Calculated properties

NaInTe2 [#166] was studied in r2SCAN meta-GGA, where its E_form equals -0.7 eV/atom.
In the lab, AlSb (F-43m) shows a smallest direct gap of 2.22 eV. wurtzite AlSb was studied in HSE06 hybrid DFT, where its theoretical Eg^dir equals 1.60 eV.
Cs2CuVTe3S [#2] was studied in HSE06 hybrid DFT, where its theoretical bandgap equals 1.6 eV.
Cu3Ge [#185] was studied in r2SCAN meta-GGA, where its atomic volume equals 13 Å³ per atom.
ScIn6S8 [#225] was studied in r2SCAN meta-GGA, where its E_form equals -0.8 eV/atom.
ZnAl2SiAs4 [#121] was studied in r2SCAN meta-GGA, where its density ρ equals 4.18 g/cm^3, its formation energy with respect to competing phases equals 6 meV/atom and its cohesive energy equals 3.55 eV/atom.
Within DFT (PBEsol), TiTaRe2 [#225] is found to have a theoretical bandgap of 0.0 eV.
NiRhBe6 [#225] was studied in r2SCAN meta-GGA, where its density ρ equals 4.96 g/cm^3, its formation energy with respect to competing phases equals 89 meV/atom, its cohesive energy equals 4.43 eV/atom and its DOS(EF) equals 0.31 per eV per atom.